Simulation summary

ordered Sn0.25Si0.75C (P3m1) ((0001) in-plane biaxial strain of +3%) was studied in PBEsol, where its lattice parameter a equals 3.295 Å, its c-axis length equals 10.46 Å, its volumetric mass density equals 4.240 g cm⁻³, its average nearest-neighbor distance equals 1.920 Å, its min. Sn–1NN distance equals 2.086 Å and its largest Sn–ligand distance in the first coordination shell equals 2.201 Å.
SnSiO4 (C2) (at 1.5 GPa) was studied in PBE, where its lattice parameter a equals 5.146 Å, its lattice parameter b equals 9.314 Å, its c-axis length equals 8.702 Å, its volumetric mass density equals 3.357 g cm⁻³, its average nearest-neighbor distance equals 1.705 Å and its min. Si–1NN distance equals 1.619 Å.
HfSiC2 (P63mc) was studied in PBE, where its lattice parameter a equals 3.315 Å, its c-axis length equals 11.21 Å, its volumetric mass density equals 7.181 g cm⁻³, its average nearest-neighbor distance equals 1.980 Å, its min. Si–1NN distance equals 1.904 Å and its largest Si–ligand distance in the first coordination shell equals 1.999 Å.
cubic CrKF3 (at p = 4 GPa) was studied in PBEsol, where its lattice parameter a equals 4.060 Å, its volumetric mass density equals 3.673 g cm⁻³, its average nearest-neighbor distance equals 2.198 Å, its min. F–1NN distance equals 2.030 Å, its largest F–ligand distance in the first coordination shell equals 2.030 Å and its relative volume variation equals -4.501 %.
Ni3Fe3B2 (P21) was studied in PBE, where its lattice parameter a equals 4.406 Å, its lattice parameter b equals 5.284 Å, its c-axis length equals 6.619 Å and its interaxial angle β in the conventional cell equals 90.10 deg.
ordered Cs0.5Rb0.5Cl (P-3m1) ((0001) in-plane biaxial strain of +2%) was studied in PBEsol, where its lattice parameter a equals 4.716 Å, its c-axis length equals 8.069 Å, its volumetric mass density equals 3.091 g cm⁻³, its average nearest-neighbor distance equals 3.358 Å, its min. Rb–1NN distance equals 3.327 Å and its largest Rb–ligand distance in the first coordination shell equals 3.327 Å.
Within PBEsol, MnCoPd3Ni3 (P-4m2) (-1% uniaxial strain along [001]) is found to have a lattice parameter a of 3.679 Å, a c-axis length of 7.325 Å, a volumetric mass density of 10.20 g cm⁻³, an average nearest-neighbor distance of 2.531 Å, a min. Co–1NN distance of 2.500 Å and a largest Co–ligand distance in the first coordination shell of 2.602 Å.
Within PBE+D3(BJ), ZrHf2S6 (R-3) ((0001) in-plane biaxial strain of +2.25%) is found to have a lattice parameter a of 6.393 Å, a c-axis length of 17.07 Å, a volumetric mass density of 5.282 g cm⁻³, an average nearest-neighbor distance of 2.555 Å, a min. Hf–1NN distance of 2.552 Å and a largest Hf–ligand distance in the first coordination shell of 2.553 Å.
Sn2HfGeO8 (Pmmm) was studied in PBEsol, where its lattice parameter a equals 3.134 Å, its lattice parameter b equals 6.662 Å, its c-axis length equals 6.692 Å, its volumetric mass density equals 7.329 g cm⁻³, its average nearest-neighbor distance equals 2.005 Å and its min. Ge–1NN distance equals 1.949 Å.
Within PBEsol, Fe2CoCu (Pmmm) is found to have a lattice parameter a of 2.489 Å, a lattice parameter b of 3.551 Å, a c-axis length of 4.965 Å, a volumetric mass density of 8.860 g cm⁻³ and an average nearest-neighbor distance of 2.438 Å.
NiFe5 (Cmmm) was studied in PBEsol, where its lattice parameter a equals 2.812 Å, its lattice parameter b equals 3.921 Å, its c-axis length equals 11.79 Å, its volumetric mass density equals 8.633 g cm⁻³, its average nearest-neighbor distance equals 2.410 Å and its min. Ni–1NN distance equals 2.408 Å.
BaSrTi2O6 (P4mm) (-0.8% uniaxial strain along [110]) was studied in PBEsol, where its lattice parameter a equals 3.922 Å, its c-axis length equals 7.964 Å, its volumetric mass density equals 5.648 g cm⁻³, its average nearest-neighbor distance equals 2.080 Å, its min. Sr–1NN distance equals 2.692 Å and its largest Sr–ligand distance in the first coordination shell equals 2.806 Å.
Within PBE, ThCr2Si2-type Fe2BaAs2 (remark: doubtful) is found to have a lattice parameter a of 3.963 Å, a c-axis length of 12.59 Å, a volumetric mass density of 6.700 g cm⁻³, an average nearest-neighbor distance of 2.538 Å, a min. Fe–1NN distance of 2.320 Å and a largest Fe–ligand distance in the first coordination shell of 2.320 Å. Experiment gives Fe2BaAs2 (I4/mmm) a = 3.962, c = 13.017 Å (tetragonal ThCr2Si2-type, powder, 297 K, X-ray diffraction).
TiZrPb2O6 (P4/mmm) (initially P4/mmm) was studied in r²SCAN, where its lattice parameter a equals 4.072 Å, its c-axis length equals 8.062 Å, its volumetric mass density equals 8.066 g cm⁻³, its average nearest-neighbor distance equals 2.149 Å and its minimum pair distance r_min around Pb sites equals 2.786 Å.
CdBaSb2 (I4/mmm) ((001) in-plane biaxial strain of -1.5%) was studied in PBEsol, where its lattice parameter a equals 4.458 Å, its c-axis length equals 24.31 Å, its volumetric mass density equals 6.783 g cm⁻³, its average nearest-neighbor distance equals 3.114 Å, its min. Ba–1NN distance equals 3.481 Å and its largest Ba–ligand distance in the first coordination shell equals 4.022 Å. In experiments on unstrained CdBaSb2 (SrZnBi2 type, I4/mmm), a = 4.558, c = 24.16 Å (single crystal, X-ray diffraction) and the density is 6.56 g/cm³ (single crystal, X-ray density, X-ray diffraction).
GaAuIn2P4 (Pmm2) ((100) in-plane biaxial strain of +2.4%) was studied in PBEsol, where its lattice parameter a equals 3.952 Å, its lattice parameter b equals 8.399 Å, its c-axis length equals 5.643 Å, its volumetric mass density equals 5.498 g cm⁻³, its average nearest-neighbor distance equals 2.427 Å and its min. Ga–1NN distance equals 2.392 Å.
Within PBEsol, PtSnS2Te2 (Cm) is found to have a lattice parameter a of 13.11 Å, a lattice parameter b of 7.570 Å, a c-axis length of 7.756 Å, a volumetric mass density of 6.762 g cm⁻³, an average nearest-neighbor distance of 2.531 Å and an interaxial angle β in the conventional cell of 126.1 deg.
In2FePrMg2 (P-62m) was studied in PBE, where its lattice parameter a equals 10.31 Å and its c-axis length equals 4.406 Å.
Within PBEsol, VZn4N4 (P-43m) (at p = 5 GPa) is found to have a lattice parameter a of 4.651 Å, a volumetric mass density of 6.080 g cm⁻³, an average nearest-neighbor distance of 1.977 Å, a min. Zn–1NN distance of 2.055 Å, a largest Zn–ligand distance in the first coordination shell of 2.326 Å and a relative volume variation of -2.736 %.
Within PBE, CoCaOS (Cmcm) is found to have a lattice parameter a of 3.646 Å, a lattice parameter b of 12.00 Å, a c-axis length of 5.670 Å, a volumetric mass density of 3.939 g cm⁻³ and an average nearest-neighbor distance of 2.167 Å.
VTi3O8 (C2/m) (-1.5% strain applied along the [010] axis) was studied in PBEsol, where its lattice parameter a equals 9.186 Å, its lattice parameter b equals 5.735 Å, its c-axis length equals 4.591 Å, its volumetric mass density equals 4.429 g cm⁻³, its average nearest-neighbor distance equals 1.911 Å and its min. Ti–1NN distance equals 1.917 Å.
Within PBEsol, Al2InAs2Sb (Imm2) (+1.6% strain applied along the [010] axis) is found to have a lattice parameter a of 4.200 Å, a lattice parameter b of 12.88 Å, a c-axis length of 5.889 Å, a volumetric mass density of 4.591 g cm⁻³, an average nearest-neighbor distance of 2.534 Å and a min. As–1NN distance of 2.472 Å.
Within PBE, Al9Co3Tm2 (Cmcm) is found to have a lattice parameter a of 12.68 Å, a lattice parameter b of 7.432 Å and a c-axis length of 9.253 Å.
Within PBE, W2MoO9 (Cmmm) (at 2.5 GPa) is found to have a lattice parameter a of 7.421 Å, a lattice parameter b of 12.82 Å, a c-axis length of 3.814 Å, a volumetric mass density of 5.559 g cm⁻³, an average nearest-neighbor distance of 1.907 Å and a min. W–1NN distance of 1.907 Å.